Computed values

r²SCAN+rVV10 gives the (10-10) surface of RhNiP (P-62m) (15.3 Å film) a theoretical E_gap of 0.00 eV.

PBEsol+DMFT predicts that Co2CuAg4Al (P4mm) has a largest persistent d-electron local moment in the paramagnet of 1.848 Bohr magnetons and a maximum instantaneous local moment of a d shell of 1.947 Bohr magnetons.

PET-OMAD-S (machine-learned potential) predicts that As on the Si site (As_Si) (next to 3 Ge, 3 Mo, 2 Si and 2 Ta) in TaMo3Ge4Si4 (Pm) (substitution level 1/8) has a substitutional energy of 0.26 eV.

HSE06+D3 predicts that Bi2Sb4Se9 (P-1) has a theoretical E_gap of 0.58 eV.

GGA-PBEsol gives Fr2KI3 (P-3m1) a ΔHf of -1.61 eV per atom.

r²SCAN+SOC predicts that the Ir4Rh (10-11) surface (R-3m) (9.3 Å thin film) has a WF of 5.25 eV.

GGA-PBEsol gives GaAlSe3 (R3c) a theoretical Eg (direct) of 0.365 eV.

r²SCAN predicts that a neutral S vacancy (site 2 of 2) in La4PtSeS2 (P2/m) (32-atom cell) has an average outward breathing displacement of the defect's nearest neighbours of 0.077 Å and a displacement d_max of the most displaced host atom of 0.093 Å.

GGA-PBEsol predicts that P substituting for S (4-fold site) in MgMnBi2S4Br2 (C2/m) (1 in 12) (remark: not the ground state) has a net spin magnetic moment per cell of 14 Bohr magnetons and a largest local magnetic moment (spin contribution) of 4.183 Bohr magnetons.

r²SCAN predicts that AgGaTe2 (P2_1/c) has a volume of 30.0 Å³/atom. In the lab, AgGaTe2 (I-42d) shows a volume of 29.51 Å³/atom (diffraction).

HISS predicts that the LaAu2AgAl2 (11-20) surface (P-3m1) (11.0 Å thin film) (remark: doubtful: it includes the strain energy of another functional's geometry) has an E_surf of 1.16 J/m².

r²SCAN gives Cu on the Ag site (Cu_Ag) in ScPd9Ag2 (P4/mmm) (substitution level 1/8) a lattice parameter a of 3.955 Å, a lattice constant c of 11.83 Å, an average nearest-neighbor distance at the 12-coordinate dopant site of 2.749 Å and a relative change in mean atomic volume of -0.674 %.

r²SCAN predicts that the (11-20) surface of La2RuSi (R3m) (10.4 Å film) has a nearest-neighbor distance averaged over all atoms of 2.606 Å, a film thickness (nucleus to nucleus) of 8.821 Å and a shortest interatomic distance of 2.370 Å.

r²SCAN predicts that TaNb10 (C2/m) has a theoretical E_gap of 0.00 eV.

GGA-PBEsol gives RuFeIr4 (Pmmm) a B0 of 333 GPa.

GGA-PBEsol gives neutral Al on the Lu site (Al_Lu) in LuCuAl (P31m) (supercell of 27 atoms) a mean density of states in a window of roughly ±0.4 eV centred on EF of 0.480 states/eV per atom.